We ran DFT (LDA) on orthorhombic MgCdPbO4 (space group Imma) and found that its volume is 12.9 Å³/atom. We ran DFT (PBE) on Heusler LiNi2Sn and found that its volume is 13.6 Å³/atom. Experimentally, LiNi2Sn (Fm-3m) has a volume of 13.25 Å³/atom (diffraction).